At the r2SCAN level, TlSeO4 (R-3) shows an electron mass m* in the basal (ab) plane of 0.70 m0 and an electron effective mass me* along the c direction of 0.95 m0.
According to r²SCAN+rVV10, Y6InTe5 (C2/m) has an average net Bader charge per Y atom of 1.65 e, an average net Bader charge per In atom of -2.16 e and an average net Bader charge per Te atom of -1.54 e.
According to r2SCAN, Ta4Mn3Co (Pmmm) has an absorptive part of the interband relative permittivity at 3 eV of 28 and an absorptive part of the interband relative permittivity at 5 eV of 16.
According to r2SCAN, Na2NpF6 (C2) has an absolute local spin moment on Np including SOC of 2.46 μ_B.
According to r²SCAN+rVV10, Au4Bi3Sb (Pm-3m) has an abs. cross section per particle volume (small sphere in water, 400–700 nm) of 6.9 μm²/μm³ and an abs. cross section per particle volume (small sphere in water, 700–1350 nm) of 2.2 μm²/μm³.
At the r²SCAN+U level, Ba2PtPuO6 (C2/m) shows an absolute local spin moment on Pt including SOC of 0.30 μ_B, an absolute local spin moment on Pu including SOC of 2.44 μ_B, an absolute local spin moment on O including SOC of 0.11 μ_B and a net spin moment with SOC of 1.98 μB per formula unit.
According to r2SCAN, Fe2PtAu (Pmmm) has a Vzz(Fe) of 4.46 ×10²¹ V/m² and a (Vxx − Vyy)/Vzz at the Fe site of 0.29.
According to r2SCAN, MgGa6Al (P4/mmm) has an average volume of magnesium atoms by Bader partitioning of 8.5 Å³, an average volume of gallium atoms by Bader partitioning of 21.9 Å³ and an average volume of aluminum atoms by Bader partitioning of 11.8 Å³.
According to r2SCAN, ScHf3Co2 (Pmc21) has a total DOS at the Fermi energy calculated with SOC of 0.78 per eV per atom and an E_coh (SOC) of 5.44 eV/atom.
According to r2SCAN, Ca3Pt3Al8 (C2/m) has a 11 component of the elastic stiffness tensor in Voigt notation of 141 GPa, a 12 component of the elastic stiffness tensor in Voigt notation of 50.8 GPa, a 13 component of the elastic stiffness tensor in Voigt notation of 61.2 GPa, a 22 component of the elastic stiffness tensor in Voigt notation of 184 GPa, a 23 component of the elastic stiffness tensor in Voigt notation of 66.5 GPa and a 33 component of the elastic stiffness tensor in Voigt notation of 170 GPa.
At the r2SCAN level, Fe4Rh4Pt5 (I4/m) shows an average net Bader charge per Fe atom of 0.85 e, an average net Bader charge per Rh atom of -0.18 e and an average net Bader charge per Pt atom of -0.54 e.
At the r²SCAN+rVV10 level, AgIn2Po3I (Cm) shows an Ag–Po nearest-neighbor distance of 2.80 Å, an In–I nearest-neighbor distance of 2.81 Å and an In–Po nearest-neighbor distance of 2.86 Å.
According to r2SCAN, Zr2CuAs4 (P-4m2) has an abs. cross section per particle volume (small sphere in water, 400–700 nm) of 13 μm²/μm³ and an abs. cross section per particle volume (small sphere in water, 700–1350 nm) of 4.0 μm²/μm³.
At the r²SCAN+rVV10 level, RbCdBr2F (P21/m) shows a Cd–F nearest-neighbor distance of 2.13 Å, a Rb–F nearest-neighbor distance of 2.65 Å and a Cd–Br nearest-neighbor distance of 2.74 Å.
At the r²SCAN+rVV10 level, C22H28Cd2Cl2N4O6 (P-1) shows an average volume of nitrogen atoms by Bader partitioning of 14.2 Å³, an average volume of hydrogen atoms by Bader partitioning of 6.2 Å³, an average volume of cadmium atoms by Bader partitioning of 15.8 Å³, an average volume of carbon atoms by Bader partitioning of 9.5 Å³, an average volume of oxygen atoms by Bader partitioning of 16.2 Å³ and an average volume of chlorine atoms by Bader partitioning of 32.7 Å³.
According to r2SCAN, (H3O)2KAlF6 (Pa-3) has a heat of formation of -2.21 eV/atom.
At the r2SCAN level, Rb2AgLuF6 (I4/m) shows a 16 component of the elastic stiffness tensor in Voigt notation of -2.1 GPa.
According to r2SCAN, EuAuIn (Pnma) has a real permittivity ε′ at 633 nm of -4.4 and an imaginary permittivity ε″ at 633 nm of 16.
According to r2SCAN, Pd6Au5Te (Immm) has a density of states at the Fermi level of 0.33 per eV per atom.
At the r2SCAN level, La5In2Sn (I4/mcm) shows a 11 component of the elastic stiffness tensor in Voigt notation of 84.9 GPa, a 12 component of the elastic stiffness tensor in Voigt notation of 22.6 GPa, a 13 component of the elastic stiffness tensor in Voigt notation of 34.7 GPa, a 33 component of the elastic stiffness tensor in Voigt notation of 41.3 GPa, a 44 component of the elastic stiffness tensor in Voigt notation of 25.6 GPa and a 66 component of the elastic stiffness tensor in Voigt notation of 27.1 GPa.
According to r2SCAN, SrYNi2P2 (P63/mmc) has a K0 of 104 GPa.
According to r²SCAN shifted to the HSE06 gap, CaNb2O6 (C2/m) has a RI at 589 nm (along c) of 1.98, a refractive index along the b axis at 589 nm of 2.00 and a n(589 nm) for E ⊥ bc of 2.15. Measurements on CaNb2O6 (fersmite, Pbcn) find a refractive index of 2.07 (single crystal, least principal value). Measurements on CaNb2O6 (Pbcn) find a refractive index of 2.19 (along c, immersion in S-Se melts).
At the r2SCAN level, Sc4MgPd2Ag (R-3m) shows a heat of formation of -0.50 eV/atom.
At the r2SCAN level, BaPdAuGa2 (P4/nmm) shows a spectral width of the indefinite-permittivity range of 0.00 eV and a ⟨ε2^inter⟩ (800–2500 nm) of 43.